DFT results

Q: What does r2SCAN meta-GGA give for K3YF6 in No. 14 (remark: without LO-TO splitting)?
A: The top zone-centre optical mode is 464 cm^-1.

Task: estimate the HSEsol result for wurtzite InN (remark: without LO-TO splitting).
Answer: top zone-centre optical mode 604 cm^-1
Experimentally, InN (F-43m) has a highest zone-centre phonon of 457 cm⁻¹ (film, Raman scattering).